DFT results

Zr4ON (I41md) | r²SCAN | theoretical density: 6.81 g/cm^3 | energy relative to competing phases: 20 meV/atom | atomisation energy per atom: 6.73 eV per atom | DOS(EF): 0.40 per eV per atom
La3RuIr2In3 (P-62m) | r²SCAN | calculated band gap Eg: 0.0 eV
Bi2Mo3O12 (P-4) | r²SCAN+rVV10 | volume: 14 A^3/atom; vs lab value: Bi2Mo3O12 (P21/c): volume 13.99 Å³/atom (diffraction)
Ta12C11Sb (P-3m1) | r²SCAN | bulk modulus K: 293 GPa